r2SCAN run on Ti2CdN in P6_3/mmc, No. 194, spin-orbit: if heavy finished: phonon-limited resistivity at 300 K along the best direction in r2SCAN, with any correction for spin-orbit coupling = 19.82 μΩ cm, ratio of the highest to the lowest resistivity by direction in r2SCAN, with any correction for spin-orbit coupling = 1.47, phonon-limited resistivity at 77 K by Ziman's formula in r2SCAN, with any correction for spin-orbit coupling = 2.22 μΩ cm, rise of the phonon-limited resistivity with temperature at 300 K in r2SCAN, with any correction for spin-orbit coupling = 0.417 % per K, Drude lifetime of the electrons at 300 K in r2SCAN, with any correction for spin-orbit coupling = 15.2 fs, plasma energy in r2SCAN = 3.81 eV
r2SCAN run on Li2PbMg3O6 in C2/m, No. 12 finished: density = 5.46 g/cm³, energy above competing phases = 8 meV/atom, cohesive energy = 4.61 eV/atom
rev-vdW-DF2 run on TaPo2Te3 in Cmcm, No. 63 finished: magnetic moment = 0.00 μB per atom
r²SCAN+rVV10 run on TlAl3As4 in I-42m, No. 121 finished: calculated band gap = 1.26 eV
HSE06 with spin-orbit coupling run on CsSnTeF in P4mm, No. 99 finished: share of the conduction edge's spins on one axis in HSE06 = 100 %, spin splitting at the conduction edge in HSE06 = 8 meV, band gap with spin-orbit coupling in HSE06 = 0.47 eV, share of the valence edge's spins on one axis in HSE06 = 100 %, spin splitting at the valence edge in HSE06 = 6 meV, linear coefficient of the valence edge's spin splitting in HSE06 = 1.00 eV Å
r²SCAN+U run on Na2CuTiO4 in C2/c finished: density = 4.33 g/cm³, energy above competing phases = 32 meV/atom
r2SCAN run on (110)-oriented NaZnSnBi surface in P2_12_12_1, No. 19 finished: surface energy = 0.35 J/m²
r2SCAN run on Sc2O3 in Amm2, No. 38 finished: electronic permittivity = 3.82, lowest optical vibration at Γ = 204 cm⁻¹, highest vibration at Γ, with the longitudinal shift = 783 cm⁻¹, mean frequency of the polar vibrations = 336 cm⁻¹; vs experiment: Sc2O3 (Ia-3): electronic permittivity 3.96 (square of refractive index)
r²SCAN+rVV10 run on Sr4Bi3 in I-43d finished: volume = 36.8 Å³ per atom; vs experiment: volume 36.81 Å³/atom (diffraction)
r2SCAN run on HfRuP in P-62m finished: formation energy = -1.15 eV per atom
r2SCAN run on Pd5HgS in P4/mmm, No. 123 finished: bulk modulus = 154 GPa
r²SCAN+rVV10 run on TlCuZrSe3 in Cmcm, No. 63, temperature: 300 finished: lattice thermal conductivity in its best direction at 300 K by the Boltzmann equation in r2SCAN = 1.98 W/(m K), mean lattice thermal conductivity with one isotope of each element at 300 K by the Boltzmann equation in r2SCAN = 1.34 W/(m K), share of the heat-carrying phonons' scattering that is by four-phonon collisions at 300 K by the Boltzmann equation in r2SCAN = 17.7 %, free path beyond which half of the heat is carried at 300 K by the Boltzmann equation in r2SCAN = 3.9 nm, lattice thermal conductivity along a at 300 K by the Boltzmann equation in r2SCAN = 1.98 W/(m K), lattice thermal conductivity along b at 300 K by the Boltzmann equation in r2SCAN = 0.56 W/(m K); vs experiment: thermal conductivity 1.15 W/(m K) (295 K)